Simulation summary

[PET-OMAD-S (machine-learned potential)] InGaAl2Sb4 [Pm]: bulk modulus = 49 GPa
[SevenNet-l3i5 (machine-learned potential)] IrCo2 [P-3m1]: bulk modulus = 269 GPa
[PBE] W [Im-3m]: bulk modulus = 306 GPa [lab value: bulk modulus 299 GPa (single crystal, from elastic constants)]
[MACE-MPA-0 (machine-learned potential)] MgBaAsCl [P4/nmm, tetragonal]: bulk modulus = 36 GPa
[SevenNet-l3i5 (machine-learned potential)] Co4ZrSrGe4 [C2/m, monoclinic]: bulk modulus = 122 GPa
[MACE-MPA-0 (machine-learned potential)] NbScN2Cl2 [P-6m2, hexagonal]: bulk modulus = 45 GPa
[MACE-MPA-0 (machine-learned potential)] Ir5Pt3Si4 [P3m1, trigonal]: bulk modulus = 193 GPa
[PBE] Ba2SiN2Cl2 [C2/m, monoclinic]: bulk modulus = 32 GPa
[r2SCAN] AlMgSi [P4/nmm, tetragonal]: bulk modulus = 70 GPa
[PBEsol] osbornite (TiN): bulk modulus = 301 GPa [lab value: bulk modulus 277 GPa]
[PET-OMat-S (machine-learned potential)] Al8As5Sb3 [Cm, monoclinic]: bulk modulus = 59 GPa
[PET-OMat-S (machine-learned potential)] TaAs [Fm-3m, cubic]: bulk modulus = 153 GPa
[MACE-MPA-0 (machine-learned potential)] TaNb3N4 [P3m1]: bulk modulus = 222 GPa
[PBEsol] Cu [Fm-3m]: bulk modulus = 170 GPa [lab value: bulk modulus 137.8 GPa]
[SevenNet-0 (machine-learned potential)] SnZrBa6O2 [P4/mmm, tetragonal]: bulk modulus = 40 GPa
[PET-OMat-S (machine-learned potential)] PbSi3CGe3 [R3m, rhombohedral]: bulk modulus = 73 GPa
[r2SCAN] TiCo [Pm-3m, cubic]: bulk modulus = 161 GPa [lab value: bulk modulus 154 GPa]
[MACE-MPA-0 (machine-learned potential)] SnHfTl4F12 [P-3m1, trigonal]: bulk modulus = 24 GPa
[PBE] body-centered tetragonal Sn [I4/mmm, tetragonal]: bulk modulus = 46 GPa [lab value: bulk modulus 56.65 GPa (body-centered tetragonal, high-pressure phase, extrapolated to zero pressure, diamond anvil XRD)]
[SevenNet-0 (machine-learned potential)] InScN2 [R-3m, rhombohedral]: bulk modulus = 168 GPa
[PET-OMat-S (machine-learned potential)] WVO4 [Cmmm] (remark: doubtful: it relaxed to a cell whose proportions differ from the given one's by over 8%): bulk modulus = 211 GPa
[PBE+D3] Al2NP [R3m, rhombohedral]: bulk modulus = 112 GPa
[r2SCAN] Tl2Pt [I4/mcm, tetragonal]: bulk modulus = 75 GPa
[PBE] Cd4S2SeTe [P3m1]: bulk modulus = 45 GPa